Computed values

Formula	Space group	System	Method	Remark	Result	experimental value
tungsten dioxydibromide	Pmma, #51	uniaxial strain ∥ [100]: -0.5%	rev-vdW-DF2	-	lattice constant a 7.506 Å; cell length b 8.548 Å; cell parameter along the c axis 3.887 Å; theoretical density 5.002 g cm⁻³; average distance from each atom to its closest neighbor 2.083 Å; minimum first-shell coordination distance d_min of O 1.783 Å	-
ZrSiC2	P6_3mc, #186	uniaxial strain ∥ [0001]: -2.25%	DFT-PBEsol	-	average electron effective mass 0.50 m_0	-
ZrSn2PtSe8	C2/m, #12	-	PBE0	-	calculated bandgap energy 1.38 eV	-
HfW3C2	P6_3/mmc, #194	+2% equibiaxial strain in (0001)	vdW-DF-cx	-	average volume per atom 13.6 Å3/atom	-
Ba3Ti2SnO9	Cmmm, #65	shear strain of +1.12% between the [010] and [100] directions	rigid-ion Morse (force field)	-	total energy per atom referenced to zero strain 0.292 meV/atom; stress in shear 0.632 GPa	-
ScGaZnO4	R3m	-	CHGNet 0.3.0 (machine-learned potential)	without LO-TO splitting	highest optical phonon frequency at Γ 596 cm^-1	-
Pt2PdNiGe4	Pm, #6	under uniaxial strain of -4.5% in the [001] direction, other dimensions fixed	DFT-PBEsol	-	average distance from each atom to its closest neighbor 2.419 Å; minimum first-shell coordination distance d_min of Ge 2.387 Å; longest Ge bond length in the first coordination shell 2.856 Å	-
WSeTe	P-3m1	+2% biaxial strain in the (0001) plane	r2SCAN+D3(BJ)	-	calculated minimum direct band gap 1.168 eV	-
RhCuAl2	Fm-3m	-	DFT-PBE	-	ΔH_f -0.61 eV/atom	-
CSi2O6	C222, #21	-	AM05	-	average electron effective mass 0.55 m_0	-
CuIn2Al3O8	Cm, #8	-1% equibiaxial strain in (001)	DFT (LDA)	-	lattice constant a 16.59 Å; cell length b 3.186 Å; cell parameter along the c axis 5.671 Å; theoretical density 5.590 g cm⁻³; average distance from each atom to its closest neighbor 1.867 Å; minimum first-shell coordination distance d_min of O 1.764 Å	-
Sc5AlN6	C2/m, #12	-	DFT-PBE	doubtful: the gap is so narrow that the bands may be crossed or inverted	calculated bandgap energy 0.13 eV	-
NaMg4LaSb4	P2/m, #10	-	DFT-PBEsol	-	lowest zone-centre optic mode frequency (negative when imaginary) 58.12 cm^-1	-
CaAgP	P-62m, #189	uniaxial strain ∥ [0001]: +1.5%	DFT-PBE	-	mean transverse strain ε_trans -0.389 %	-
GaAl3N4	Pm	+2.25% biaxial strain in the (001) plane	GW (G₀W₀@PBE)	-	calculated bandgap energy 4.58 eV	Al0.75Ga0.25N (alloy, wurtzite, P63mc): band gap = 5.25 eV (film, 300 K, deep-UV photoluminescence)
BaAg2O2	I41/amd	-0.5% biaxial strain in the (110) plane	DFT-PBEsol	doubtful: the differences between the cells may be largely numerical noise or rounding	hole conductivity effective mass (directional harmonic mean) 0.557 m_0	-